Relaxed structures from a DFT study of interstitial Ni in RuSi (P213)

They can include metastable forms and reference structures, such as a clean host or a free molecule. Learned potentials proposed many of the starting structures, and made any amorphous part.

A periodic cell (NiRu80Si80), relaxed in r2SCAN:
161
Lattice="4.7051 9.4102 9.4102 9.4102 -4.7051 9.4102 4.7051 9.4102 -9.4102" pbc="T T T"
Ru 6.495 8.826 -6.494
Si 5.11 7.466 -5.119
Si 7.461 8.968 -4.265
Si 7.472 13.707 -4.258
Ru 5.271 5.271 -4.148
Ru 5.263 9.973 -4.141
Ru 4.143 7.631 -2.936
Ru 8.854 7.617 -2.911
Ru 8.867 12.33 -2.892
Si 6.641 6.645 -2.768
Si 6.649 11.348 -2.758
Si 4.28 5.121 -1.963
Si 8.988 5.113 -1.941
Si 9.004 9.829 -1.936
Si 9.005 14.536 -1.935
Ru 6.489 4.152 -1.782
Ru 6.502 8.856 -1.796
Ru 11.196 8.856 -1.785
Ru 3.026 1.676 -0.676
Ru 7.615 6.503 -0.567
Ru 12.222 6.458 -0.598
Ru 7.624 11.2 -0.559
Si 5.144 2.733 -0.423
Si 5.149 7.509 -0.399
Si 9.814 7.469 -0.418
Si 9.827 12.184 -0.414
Si 7.482 4.288 0.408
Si 12.158 4.265 0.403
Si 2.996 4.571 0.423
Si 7.477 9.003 0.415
Si 12.161 9.02 0.418
Si 7.472 13.702 0.414
Ru 0.548 0.539 0.505
Ru 9.945 5.248 0.561
Ru 5.289 5.279 0.566
Ru 5.274 9.975 0.566
Ru 9.971 9.982 0.562
Ru 9.974 14.688 0.556
Ni 1.668 3.043 0.684
Ru 4.168 2.86 1.801
Ru 8.837 2.904 1.786
Ru 4.146 7.633 1.806
Ru 8.846 7.621 1.784
Ru 13.498 7.634 1.787
Ru 8.848 12.33 1.788
Ru 8.844 17.034 1.79
Si 6.633 1.93 1.939
Si 11.315 6.638 1.936
Si 6.646 6.66 1.946
Si 6.65 11.351 1.939
Si 11.348 11.358 1.937
Si 11.355 16.038 1.936
Si 1.938 1.707 2.204
Si 13.686 5.129 2.729
Si 4.318 0.422 2.765
Si 4.279 5.086 2.784
Si 8.988 5.104 2.765
Si 8.997 9.823 2.764
Si 13.696 9.827 2.769
Si 8.997 14.532 2.761
Ru 6.49 4.141 2.916
Ru 11.195 4.136 2.904
Ru 11.188 8.841 2.912
Ru 6.502 8.851 2.923
Ru 11.197 13.561 2.915
Ru 7.627 1.789 4.142
Ru 12.322 1.79 4.133
Ru 7.618 6.486 4.133
Ru 12.32 6.491 4.133
Ru 7.622 11.197 4.138
Ru 12.329 11.196 4.131
Ru 12.326 15.908 4.147
Ru 2.949 1.757 4.241
Si 5.14 2.761 4.305
Si 9.825 2.767 4.288
Si 5.118 7.47 4.289
Si 9.825 7.459 4.277
Si 14.515 7.472 4.3
Si 9.83 12.169 4.271
Si 14.524 12.178 4.292
Si 7.47 -0.406 5.114
Si 7.471 4.288 5.117
Si 12.179 4.294 5.103
Si 7.472 8.994 5.122
Si 12.185 8.993 5.109
Si 7.477 13.704 5.126
Si 12.173 13.701 5.115
Ru 9.985 9.964 5.244
Ru 5.289 0.563 5.277
Ru 9.972 0.565 5.269
Ru 5.267 5.266 5.266
Ru 9.974 5.256 5.25
Ru 5.259 9.979 5.267
Ru 14.678 9.98 5.28
Ru 14.669 14.674 5.261
Ru 8.843 -1.789 6.474
Ru 8.849 2.918 6.492
Ru 4.141 7.616 6.489
Ru 8.859 7.591 6.474
Ru 13.56 7.613 6.489
Ru 8.879 12.319 6.46
Ru 13.537 12.328 6.489
Si 6.613 -2.755 6.612
Si 11.354 1.953 6.623
Si 6.654 6.624 6.637
Si 11.359 6.628 6.632
Si 6.673 11.344 6.617
Si 16.055 11.343 6.643
Si 11.344 11.352 6.634
Si 6.652 1.941 6.65
Si 9.051 9.763 7.414
Si 9.028 0.432 7.483
Si 8.995 5.125 7.457
Si 13.703 5.12 7.463
Si 13.701 9.817 7.468
Ru 11.254 -0.544 7.598
Ru 6.502 4.149 7.619
Ru 11.197 4.166 7.6
Ru 6.503 8.812 7.584
Ru 11.225 8.827 7.605
Ru 15.907 8.845 7.623
Ru 15.885 13.527 7.614
Si 9.549 -1.931 8.766
Ru 7.624 1.802 8.847
Ru 12.36 1.899 8.818
Ru 7.631 6.495 8.847
Ru 12.339 6.494 8.847
Ru 12.325 11.193 8.838
Ru 17.03 11.196 8.848
Si 9.82 2.807 8.996
Si 5.116 7.483 8.989
Si 9.835 7.472 8.998
Si 14.535 7.471 8.997
Si 14.518 12.166 8.991
Si 7.468 4.3 9.822
Si 12.181 4.303 9.822
Si 7.478 8.967 9.791
Si 12.198 8.987 9.812
Ru 9.969 0.624 9.989
Ru 9.98 5.277 9.972
Ru 10.008 9.935 9.962
Ru 14.679 9.969 9.97
Ru 8.84 2.94 11.196
Ru 8.843 7.62 11.209
Ru 13.557 7.616 11.202
Si 16.052 11.346 11.343
Si 11.348 1.959 11.366
Si 11.354 6.643 11.351
Si 8.998 5.126 12.177
Si 13.706 5.122 12.181
Si 13.703 9.82 12.174
Ru 11.2 4.145 12.33
Ru 11.206 8.84 12.326
Ru 15.906 8.847 12.328
Ru 11.186 -0.556 12.378
Ru 12.326 1.788 13.558
Ru 12.322 6.492 13.555
Si 9.822 7.473 13.7
Si 14.532 7.467 13.686
Si 12.171 4.289 14.532
Si 13.7 5.092 16.888

A periodic cell (NiRu36Si36, charge +2), relaxed in HSE06 with forces of up to 0.16 eV/Å left:
73
Lattice="0 -4.7051 -9.4102 -9.4102 0 4.7051 -4.7051 9.4102 0" pbc="T T T"
Ru -5.263 2.916 -7.657
Si -2.805 -2.773 -7.468
Si -5.07 -4.355 -6.693
Si -5.115 0.407 -6.693
Si -5.142 5.111 -6.695
Ru -7.598 -0.575 -6.476
Ru -2.945 -0.578 -6.475
Ru -7.601 4.13 -6.511
Ru -6.393 -3.057 -5.371
Ru -1.786 -2.932 -5.286
Si -9.262 -1.933 -5.326
Ru -11.18 1.764 -5.275
Ru -6.448 1.837 -5.324
Si -4.279 -1.983 -5.116
Si -8.997 2.788 -5.126
Si -4.275 2.776 -5.111
Si -11.347 4.231 -4.35
Si -11.376 -0.402 -4.293
Si -1.937 -0.432 -4.298
Si -6.392 -0.141 -4.26
Si -6.622 4.285 -4.312
Ru -8.842 -4.164 -4.193
Ru -8.832 0.609 -4.141
Ru -4.121 0.566 -4.135
Ru -8.811 5.23 -4.143
Ru -4.139 5.259 -4.138
Ni -7.733 -1.633 -4.002
Ru -10.052 -1.781 -2.925
Ru -5.254 -1.844 -2.903
Ru -9.995 2.912 -2.922
Ru -5.276 2.905 -2.922
Ru -5.287 7.596 -2.925
Si -12.178 1.918 -2.769
Si -2.783 1.937 -2.786
Si -7.481 6.613 -2.765
Si -7.486 1.949 -2.742
Si -7.452 -3.017 -2.528
Si -9.85 0.392 -1.94
Si -5.116 0.381 -1.916
Si -9.789 5.091 -1.938
Si -5.121 5.098 -1.947
Ru -2.936 -0.608 -1.795
Ru -12.334 4.114 -1.787
Ru -7.623 4.113 -1.768
Ru -2.93 4.117 -1.787
Ru -7.623 -0.58 -1.733
Ru -1.853 1.727 -0.611
Ru -11.195 1.768 -0.576
Ru -6.497 1.752 -0.567
Ru -6.488 6.466 -0.574
Ru -11.154 6.431 -0.5
Si -9.025 -1.939 -0.398
Si -9.003 2.74 -0.423
Si -4.308 2.74 -0.43
Si -8.97 7.435 -0.402
Si -4.299 7.461 -0.44
Si -6.65 -0.437 0.444
Si -11.367 4.254 0.426
Si -6.629 4.276 0.418
Si -6.654 8.955 0.388
Ru -4.138 0.54 0.551
Ru -8.849 0.562 0.569
Ru -8.816 5.246 0.593
Ru -4.134 5.272 0.554
Ru -9.982 2.9 1.777
Ru -5.263 2.906 1.75
Ru -9.954 7.588 1.786
Si -7.445 1.916 1.923
Si -12.165 6.61 1.944
Si -7.453 6.646 1.911
Si -9.826 0.36 2.755
Si -9.821 5.118 2.757
Ru -12.328 8.786 2.881

A periodic cell (NiRu36Si36, charge +1, net moment 1 μB), relaxed in HSE06:
73
Lattice="0 -4.7051 -9.4102 -9.4102 0 4.7051 -4.7051 9.4102 0" pbc="T T T"
Ru -5.266 2.916 -7.658
Si -2.806 -2.769 -7.472
Si -5.072 -4.358 -6.691
Si -5.118 0.4 -6.69
Si -5.141 5.107 -6.693
Ru -7.592 -0.568 -6.48
Ru -2.944 -0.577 -6.475
Ru -7.603 4.128 -6.512
Ru -6.393 -3.05 -5.374
Ru -1.782 -2.935 -5.29
Si -9.267 -1.951 -5.338
Ru -11.177 1.764 -5.275
Ru -6.445 1.849 -5.323
Si -4.283 -1.99 -5.119
Si -8.995 2.788 -5.119
Si -4.276 2.777 -5.101
Si -11.374 -0.403 -4.297
Si -1.936 -0.431 -4.302
Si -6.391 -0.146 -4.284
Si -11.346 4.247 -4.343
Si -6.622 4.29 -4.314
Ru -8.85 -4.158 -4.19
Ru -8.829 0.611 -4.135
Ru -4.117 0.558 -4.134
Ru -8.805 5.23 -4.141
Ru -4.14 5.26 -4.135
Ni -7.744 -1.63 -4.009
Ru -5.259 -1.85 -2.902
Ru -10.055 -1.781 -2.935
Ru -9.994 2.912 -2.92
Ru -5.279 2.906 -2.917
Ru -5.289 7.599 -2.929
Si -12.177 1.922 -2.77
Si -2.791 1.945 -2.784
Si -7.479 6.621 -2.769
Si -7.481 1.95 -2.745
Si -7.451 -3.016 -2.522
Si -9.841 0.388 -1.935
Si -5.118 0.362 -1.913
Si -9.786 5.094 -1.938
Si -5.118 5.097 -1.945
Ru -2.933 -0.607 -1.792
Ru -12.332 4.111 -1.788
Ru -7.619 4.114 -1.773
Ru -2.924 4.127 -1.786
Ru -7.633 -0.589 -1.725
Ru -1.867 1.726 -0.612
Ru -11.197 1.771 -0.571
Ru -6.496 1.752 -0.572
Ru -6.485 6.465 -0.578
Ru -11.154 6.429 -0.493
Si -9.023 -1.95 -0.395
Si -9 2.742 -0.419
Si -4.309 2.739 -0.431
Si -8.975 7.433 -0.405
Si -4.298 7.459 -0.431
Si -6.651 -0.432 0.442
Si -11.369 4.258 0.428
Si -6.634 4.276 0.411
Si -6.654 8.962 0.39
Ru -4.14 0.536 0.551
Ru -8.848 0.562 0.578
Ru -8.814 5.246 0.584
Ru -4.129 5.269 0.556
Ru -5.261 2.903 1.749
Ru -9.982 2.9 1.771
Ru -9.96 7.588 1.785
Si -7.445 1.921 1.923
Si -12.165 6.612 1.944
Si -7.454 6.645 1.91
Si -9.825 0.357 2.762
Si -9.803 5.12 2.758
Ru -12.328 8.787 2.89

A periodic cell (NiRu36Si36), relaxed in HSE06:
73
Lattice="0 -4.7051 -9.4102 -9.4102 0 4.7051 -4.7051 9.4102 0" pbc="T T T"
Ru -5.264 2.922 -7.654
Si -2.796 -2.752 -7.476
Si -5.062 -4.349 -6.696
Si -5.12 0.405 -6.682
Si -5.138 5.123 -6.699
Ru -2.937 -0.562 -6.47
Ru -7.567 -0.548 -6.514
Ru -7.598 4.14 -6.515
Ru -6.376 -3.036 -5.388
Ru -1.776 -2.924 -5.292
Si -9.251 -1.94 -5.338
Ru -11.173 1.781 -5.279
Ru -6.443 1.87 -5.312
Si -4.277 -1.977 -5.121
Si -8.991 2.8 -5.108
Si -4.272 2.79 -5.096
Si -11.36 -0.384 -4.294
Si -1.934 -0.413 -4.299
Si -6.417 -0.156 -4.302
Si -11.345 4.273 -4.339
Si -6.614 4.301 -4.316
Ru -8.855 -4.158 -4.197
Ru -8.832 0.643 -4.11
Ru -4.123 0.57 -4.129
Ru -8.793 5.241 -4.145
Ru -4.138 5.274 -4.131
Ni -7.743 -1.657 -4.014
Ru -5.247 -1.851 -2.903
Ru -10.047 -1.763 -2.93
Ru -9.997 2.941 -2.918
Ru -5.274 2.921 -2.912
Ru -5.284 7.616 -2.93
Si -12.172 1.942 -2.768
Si -2.788 1.96 -2.784
Si -7.473 6.634 -2.769
Si -7.471 1.961 -2.742
Si -7.462 -2.988 -2.515
Si -9.821 0.41 -1.936
Si -5.127 0.356 -1.916
Si -9.785 5.118 -1.944
Si -5.11 5.11 -1.94
Ru -2.926 -0.594 -1.792
Ru -12.334 4.13 -1.782
Ru -7.614 4.129 -1.774
Ru -2.915 4.144 -1.783
Ru -7.639 -0.575 -1.712
Ru -1.864 1.743 -0.613
Ru -11.194 1.784 -0.569
Ru -6.485 1.77 -0.57
Ru -6.476 6.477 -0.579
Ru -11.155 6.443 -0.486
Si -9.018 -1.938 -0.392
Si -4.299 2.749 -0.438
Si -8.995 2.762 -0.417
Si -8.975 7.447 -0.409
Si -4.29 7.474 -0.427
Si -6.647 -0.414 0.442
Si -11.366 4.273 0.432
Si -6.627 4.288 0.412
Si -6.646 8.975 0.39
Ru -4.131 0.545 0.548
Ru -8.841 0.584 0.586
Ru -8.81 5.264 0.575
Ru -4.119 5.284 0.559
Ru -5.237 2.91 1.741
Ru -9.979 2.921 1.772
Ru -9.952 7.601 1.784
Si -7.432 1.943 1.919
Si -12.155 6.622 1.945
Si -7.449 6.652 1.915
Si -9.815 0.375 2.768
Si -9.768 5.134 2.774
Ru -12.32 8.799 2.885

A periodic cell (NiRu36Si36, charge -1, net moment 1 μB), relaxed in HSE06:
73
Lattice="0 -4.7051 -9.4102 -9.4102 0 4.7051 -4.7051 9.4102 0" pbc="T T T"
Ru -5.261 2.928 -7.668
Si -2.802 -2.76 -7.475
Si -5.063 -4.351 -6.695
Si -5.129 0.403 -6.679
Si -5.138 5.13 -6.706
Ru -7.553 -0.562 -6.52
Ru -2.942 -0.567 -6.466
Ru -7.599 4.141 -6.52
Ru -6.373 -3.038 -5.388
Ru -1.78 -2.927 -5.28
Si -9.264 -1.942 -5.337
Ru -11.178 1.788 -5.277
Ru -6.422 1.892 -5.308
Si -4.277 -1.98 -5.117
Si -8.986 2.8 -5.105
Si -4.265 2.793 -5.09
Si -11.352 -0.384 -4.289
Si -1.935 -0.414 -4.3
Si -6.428 -0.143 -4.308
Si -11.344 4.274 -4.339
Si -6.611 4.294 -4.318
Ru -8.844 -4.16 -4.21
Ru -4.123 0.569 -4.127
Ru -8.853 0.653 -4.112
Ru -8.792 5.236 -4.14
Ru -4.141 5.278 -4.13
Ni -7.757 -1.645 -4.014
Ru -10.068 -1.795 -2.924
Ru -5.25 -1.85 -2.909
Ru -10.001 2.946 -2.918
Ru -5.27 2.92 -2.899
Ru -5.282 7.618 -2.932
Si -12.177 1.947 -2.767
Si -2.793 1.967 -2.789
Si -7.472 6.632 -2.77
Si -7.468 1.955 -2.746
Si -7.469 -2.98 -2.515
Si -9.818 0.392 -1.943
Si -5.131 0.354 -1.917
Si -9.786 5.121 -1.942
Si -5.108 5.111 -1.94
Ru -2.93 -0.603 -1.792
Ru -12.336 4.135 -1.774
Ru -7.616 4.126 -1.771
Ru -2.913 4.156 -1.78
Ru -7.614 -0.558 -1.708
Ru -1.88 1.743 -0.627
Ru -11.193 1.777 -0.579
Ru -6.482 1.779 -0.564
Ru -6.473 6.473 -0.582
Ru -11.158 6.442 -0.485
Si -9.018 -1.934 -0.408
Si -4.291 2.746 -0.44
Si -8.999 2.761 -0.416
Si -8.976 7.441 -0.41
Si -4.285 7.474 -0.431
Si -6.644 -0.412 0.443
Si -11.369 4.279 0.436
Si -6.624 4.284 0.414
Si -6.648 8.977 0.385
Ru -4.136 0.537 0.546
Ru -8.838 0.586 0.588
Ru -8.803 5.264 0.58
Ru -4.118 5.284 0.563
Ru -5.228 2.906 1.74
Ru -9.99 2.925 1.771
Ru -9.952 7.599 1.785
Si -7.429 1.941 1.919
Si -12.154 6.621 1.945
Si -7.438 6.649 1.92
Si -9.813 0.377 2.774
Si -9.758 5.132 2.788
Ru -12.32 8.8 2.88

A periodic cell (NiRu36Si36, charge +1, net moment 3 μB), relaxed in HSE06:
73
Lattice="0 -4.7051 -9.4102 -9.4102 0 4.7051 -4.7051 9.4102 0" pbc="T T T"
Ru -5.262 2.93 -7.672
Si -2.806 -2.786 -7.476
Si -5.077 -4.354 -6.689
Si -5.117 0.398 -6.687
Si -5.145 5.096 -6.667
Ru -7.591 -0.579 -6.483
Ru -2.929 -0.584 -6.482
Ru -7.606 4.132 -6.515
Ru -6.395 -3.033 -5.371
Si -9.289 -1.936 -5.359
Ru -1.787 -2.935 -5.277
Ru -11.193 1.775 -5.273
Ru -6.428 1.859 -5.326
Si -4.273 -1.989 -5.117
Si -8.997 2.791 -5.123
Si -4.269 2.772 -5.099
Si -11.365 -0.405 -4.288
Si -1.935 -0.435 -4.303
Si -6.417 -0.141 -4.288
Si -11.343 4.253 -4.338
Si -6.626 4.282 -4.311
Ru -8.842 -4.139 -4.178
Ru -8.843 0.628 -4.151
Ru -4.12 0.552 -4.142
Ru -8.812 5.233 -4.133
Ru -4.141 5.258 -4.131
Ni -7.783 -1.652 -3.993
Ru -10.053 -1.835 -2.931
Ru -5.286 -1.835 -2.91
Ru -9.992 2.915 -2.919
Ru -5.275 2.904 -2.913
Ru -5.285 7.598 -2.927
Si -12.177 1.924 -2.773
Si -7.475 1.945 -2.752
Si -2.795 1.944 -2.793
Si -7.476 6.614 -2.767
Si -7.486 -3.012 -2.486
Si -9.825 0.391 -1.941
Si -5.115 0.377 -1.916
Si -9.783 5.092 -1.931
Si -5.115 5.096 -1.942
Ru -2.941 -0.621 -1.802
Ru -12.331 4.106 -1.781
Ru -7.617 4.115 -1.772
Ru -2.919 4.131 -1.782
Ru -7.598 -0.588 -1.718
Ru -1.873 1.72 -0.632
Ru -11.195 1.761 -0.579
Ru -6.49 1.768 -0.567
Ru -6.483 6.463 -0.578
Ru -11.15 6.418 -0.49
Si -9.018 -1.949 -0.4
Si -8.998 2.743 -0.424
Si -4.3 2.739 -0.431
Si -8.976 7.427 -0.404
Si -4.293 7.459 -0.438
Si -6.639 -0.427 0.444
Si -11.37 4.258 0.432
Si -6.628 4.274 0.414
Si -6.661 8.957 0.378
Ru -4.144 0.529 0.547
Ru -8.843 0.562 0.572
Ru -8.805 5.247 0.592
Ru -4.13 5.27 0.559
Ru -9.988 2.901 1.758
Ru -5.249 2.9 1.754
Ru -9.963 7.589 1.787
Si -7.434 1.921 1.911
Si -12.169 6.618 1.947
Si -7.443 6.647 1.91
Si -9.828 0.356 2.757
Si -9.806 5.126 2.762
Ru -12.328 8.805 2.89

A periodic cell (NiRu36Si36, charge +2), relaxed in DD-RSH-CAM:
73
Lattice="0 -4.7051 -9.4102 -9.4102 0 4.7051 -4.7051 9.4102 0" pbc="T T T"
Ru -5.259 2.909 -7.651
Si -2.806 -2.776 -7.47
Si -5.069 -4.356 -6.694
Si -5.12 0.408 -6.69
Si -5.141 5.111 -6.693
Ru -7.591 -0.574 -6.485
Ru -2.938 -0.573 -6.479
Ru -7.593 4.137 -6.517
Ru -6.39 -3.058 -5.378
Ru -1.791 -2.927 -5.279
Si -9.262 -1.929 -5.327
Ru -11.189 1.767 -5.271
Ru -6.454 1.845 -5.321
Si -4.279 -1.979 -5.117
Si -8.998 2.792 -5.127
Si -4.276 2.779 -5.11
Si -11.368 -0.405 -4.289
Si -1.932 -0.434 -4.296
Si -6.399 -0.145 -4.261
Si -11.347 4.233 -4.344
Si -6.621 4.283 -4.309
Ru -8.845 -4.169 -4.198
Ru -8.841 0.616 -4.147
Ru -4.121 0.562 -4.143
Ru -8.814 5.224 -4.145
Ru -4.146 5.256 -4.14
Ni -7.739 -1.637 -4.003
Ru -5.25 -1.852 -2.902
Ru -10.053 -1.793 -2.917
Ru -9.994 2.907 -2.916
Ru -5.275 2.902 -2.914
Ru -5.284 7.587 -2.92
Si -12.179 1.916 -2.769
Si -2.787 1.937 -2.787
Si -7.484 6.611 -2.764
Si -7.488 1.943 -2.743
Si -7.455 -3.014 -2.528
Si -9.843 0.391 -1.942
Si -5.119 0.379 -1.919
Si -9.792 5.092 -1.938
Si -5.123 5.098 -1.945
Ru -2.928 -0.602 -1.8
Ru -12.33 4.117 -1.788
Ru -7.616 4.117 -1.772
Ru -2.923 4.126 -1.788
Ru -7.611 -0.572 -1.729
Ru -1.862 1.73 -0.609
Ru -11.199 1.769 -0.571
Ru -6.499 1.76 -0.562
Ru -6.491 6.47 -0.567
Ru -11.159 6.435 -0.492
Si -9.023 -1.935 -0.402
Si -9.001 2.743 -0.426
Si -4.305 2.743 -0.433
Si -8.971 7.438 -0.406
Si -4.298 7.466 -0.442
Si -6.648 -0.437 0.447
Si -11.368 4.253 0.429
Si -6.63 4.275 0.422
Si -6.65 8.954 0.39
Ru -4.141 0.535 0.545
Ru -4.136 5.268 0.55
Ru -8.852 0.559 0.564
Ru -8.822 5.242 0.584
Ru -9.98 2.894 1.776
Ru -5.254 2.903 1.752
Ru -9.95 7.581 1.792
Si -7.447 1.917 1.92
Si -12.167 6.609 1.943
Si -7.458 6.642 1.911
Si -9.826 0.363 2.755
Si -9.818 5.118 2.76
Ru -12.322 8.793 2.878

A periodic cell (NiRu36Si36, charge +1, net moment 1 μB), relaxed in DD-RSH-CAM with forces of up to 0.13 eV/Å left:
73
Lattice="0 -4.7051 -9.4102 -9.4102 0 4.7051 -4.7051 9.4102 0" pbc="T T T"
Ru -5.262 2.914 -7.656
Si -2.812 -2.772 -7.473
Si -5.074 -4.358 -6.689
Si -5.117 0.402 -6.692
Si -5.144 5.105 -6.69
Ru -7.586 -0.565 -6.48
Ru -2.937 -0.573 -6.481
Ru -7.599 4.137 -6.518
Ru -6.389 -3.044 -5.374
Si -9.295 -1.954 -5.361
Ru -1.784 -2.932 -5.287
Ru -11.183 1.771 -5.272
Ru -6.446 1.864 -5.326
Si -4.283 -1.986 -5.121
Si -8.998 2.798 -5.119
Si -4.274 2.779 -5.097
Si -11.367 -0.401 -4.295
Si -1.93 -0.434 -4.304
Si -6.38 -0.128 -4.29
Si -11.345 4.253 -4.336
Si -6.62 4.289 -4.311
Ru -8.853 -4.149 -4.192
Ru -8.833 0.627 -4.143
Ru -4.114 0.552 -4.143
Ru -8.807 5.23 -4.142
Ru -4.147 5.256 -4.141
Ni -7.764 -1.621 -4.015
Ru -5.266 -1.858 -2.899
Ru -10.056 -1.798 -2.936
Ru -9.991 2.911 -2.911
Ru -5.275 2.896 -2.909
Ru -5.285 7.591 -2.925
Si -12.174 1.919 -2.773
Si -2.794 1.946 -2.787
Si -7.478 6.62 -2.769
Si -7.482 1.948 -2.745
Si -7.448 -3.033 -2.498
Si -9.829 0.385 -1.942
Si -5.121 0.355 -1.911
Si -9.782 5.093 -1.933
Si -5.116 5.094 -1.943
Ru -2.933 -0.605 -1.797
Ru -12.326 4.109 -1.789
Ru -7.61 4.119 -1.779
Ru -2.914 4.136 -1.79
Ru -7.627 -0.594 -1.72
Ru -1.884 1.721 -0.611
Ru -11.197 1.769 -0.57
Ru -6.5 1.755 -0.568
Ru -6.487 6.466 -0.575
Ru -11.153 6.428 -0.475
Si -9.023 -1.951 -0.394
Si -8.996 2.742 -0.424
Si -4.309 2.741 -0.434
Si -8.975 7.434 -0.403
Si -4.297 7.46 -0.429
Si -6.65 -0.433 0.447
Si -11.37 4.254 0.432
Si -6.634 4.275 0.411
Si -6.657 8.959 0.391
Ru -4.149 0.53 0.547
Ru -4.13 5.266 0.549
Ru -8.851 0.557 0.576
Ru -8.815 5.242 0.58
Ru -9.977 2.893 1.765
Ru -5.256 2.901 1.75
Ru -9.956 7.583 1.793
Si -7.445 1.921 1.923
Si -12.168 6.612 1.945
Si -7.456 6.647 1.907
Si -9.83 0.354 2.762
Si -9.795 5.124 2.761
Ru -12.329 8.794 2.892

A periodic cell (NiRu36Si36, charge -1, net moment 1 μB), relaxed in DD-RSH-CAM:
73
Lattice="0 -4.7051 -9.4102 -9.4102 0 4.7051 -4.7051 9.4102 0" pbc="T T T"
Ru -5.258 2.922 -7.663
Si -2.804 -2.76 -7.475
Si -5.063 -4.352 -6.696
Si -5.129 0.405 -6.679
Si -5.138 5.13 -6.705
Ru -7.546 -0.556 -6.52
Ru -2.937 -0.561 -6.47
Ru -7.592 4.148 -6.526
Ru -6.372 -3.039 -5.387
Ru -1.785 -2.922 -5.276
Si -9.263 -1.94 -5.338
Ru -11.182 1.793 -5.271
Ru -6.429 1.897 -5.305
Si -4.277 -1.977 -5.117
Si -8.986 2.805 -5.107
Si -4.265 2.795 -5.09
Si -11.35 -0.386 -4.289
Si -1.932 -0.416 -4.298
Si -6.425 -0.144 -4.306
Si -11.344 4.273 -4.337
Si -6.608 4.292 -4.316
Ru -8.848 -4.16 -4.217
Ru -4.124 0.567 -4.133
Ru -8.852 0.651 -4.122
Ru -8.794 5.232 -4.143
Ru -4.149 5.275 -4.138
Ni -7.755 -1.644 -4.015
Ru -5.248 -1.856 -2.905
Ru -10.063 -1.8 -2.92
Ru -9.997 2.94 -2.913
Ru -5.267 2.91 -2.892
Ru -5.279 7.612 -2.928
Si -12.178 1.946 -2.767
Si -2.795 1.967 -2.789
Si -7.474 6.631 -2.77
Si -7.469 1.952 -2.746
Si -7.469 -2.98 -2.515
Si -9.819 0.393 -1.944
Si -5.133 0.356 -1.916
Si -9.787 5.12 -1.939
Si -5.109 5.109 -1.941
Ru -2.927 -0.598 -1.795
Ru -12.33 4.14 -1.778
Ru -7.611 4.129 -1.776
Ru -2.906 4.165 -1.784
Ru -7.609 -0.553 -1.713
Ru -1.886 1.744 -0.621
Ru -11.197 1.779 -0.576
Ru -6.488 1.783 -0.557
Ru -6.477 6.476 -0.578
Ru -11.161 6.446 -0.478
Si -9.016 -1.932 -0.407
Si -4.291 2.749 -0.442
Si -8.999 2.762 -0.417
Si -8.976 7.442 -0.41
Si -4.286 7.476 -0.431
Si -6.644 -0.414 0.445
Si -11.37 4.277 0.437
Si -6.622 4.282 0.415
Si -6.648 8.975 0.387
Ru -4.142 0.534 0.541
Ru -8.843 0.581 0.583
Ru -8.806 5.259 0.576
Ru -4.12 5.281 0.558
Ru -5.225 2.902 1.744
Ru -9.987 2.919 1.774
Ru -9.948 7.593 1.792
Si -7.432 1.941 1.919
Si -12.157 6.619 1.945
Si -7.44 6.649 1.918
Si -9.815 0.378 2.774
Si -9.761 5.131 2.787
Ru -12.317 8.803 2.877

A periodic cell (NiRu36Si36, charge +1, net moment 3 μB), relaxed in DD-RSH-CAM with forces of up to 0.12 eV/Å left:
73
Lattice="0 -4.7051 -9.4102 -9.4102 0 4.7051 -4.7051 9.4102 0" pbc="T T T"
Ru -5.26 2.915 -7.668
Si -2.808 -2.785 -7.478
Si -5.074 -4.357 -6.694
Si -5.126 0.402 -6.687
Si -5.144 5.103 -6.686
Ru -7.573 -0.582 -6.49
Ru -2.928 -0.574 -6.483
Ru -7.6 4.141 -6.522
Ru -6.385 -3.042 -5.379
Si -9.306 -1.939 -5.375
Ru -1.79 -2.932 -5.277
Ru -11.191 1.777 -5.266
Ru -6.435 1.882 -5.32
Si -4.272 -1.984 -5.121
Si -8.995 2.797 -5.12
Si -4.268 2.777 -5.1
Si -11.362 -0.403 -4.283
Si -1.93 -0.437 -4.301
Si -6.405 -0.123 -4.292
Si -11.345 4.251 -4.331
Si -6.62 4.278 -4.31
Ru -8.837 -4.138 -4.199
Ru -8.845 0.63 -4.147
Ru -4.12 0.552 -4.147
Ru -8.809 5.228 -4.136
Ru -4.152 5.257 -4.14
Ni -7.787 -1.665 -3.995
Ru -10.055 -1.832 -2.926
Ru -5.281 -1.848 -2.914
Ru -9.992 2.915 -2.911
Ru -5.27 2.894 -2.902
Ru -5.28 7.589 -2.923
Si -12.181 1.924 -2.772
Si -2.797 1.944 -2.794
Si -7.48 6.613 -2.766
Si -7.478 1.942 -2.747
Si -7.48 -3.023 -2.475
Si -9.822 0.388 -1.95
Si -5.123 0.37 -1.919
Si -9.787 5.097 -1.93
Si -5.118 5.095 -1.941
Ru -2.935 -0.614 -1.804
Ru -12.327 4.113 -1.776
Ru -7.613 4.117 -1.77
Ru -2.913 4.143 -1.785
Ru -7.596 -0.576 -1.72
Ru -1.891 1.72 -0.624
Ru -11.199 1.757 -0.581
Ru -6.493 1.767 -0.559
Ru -6.489 6.466 -0.574
Ru -11.155 6.43 -0.473
Si -9.019 -1.941 -0.405
Si -9 2.742 -0.426
Si -4.298 2.741 -0.439
Si -8.976 7.434 -0.407
Si -4.293 7.465 -0.437
Si -11.373 4.257 0.435
Si -6.626 4.27 0.421
Si -6.659 8.953 0.386
Si -6.642 -0.43 0.451
Ru -4.151 0.525 0.54
Ru -8.85 0.558 0.571
Ru -8.81 5.244 0.582
Ru -4.134 5.268 0.555
Ru -5.238 2.895 1.75
Ru -9.996 2.899 1.759
Ru -9.955 7.582 1.799
Si -7.438 1.921 1.913
Si -7.447 6.641 1.912
Si -12.169 6.609 1.951
Si -9.83 0.359 2.76
Si -9.793 5.123 2.77
Ru -12.324 8.802 2.884
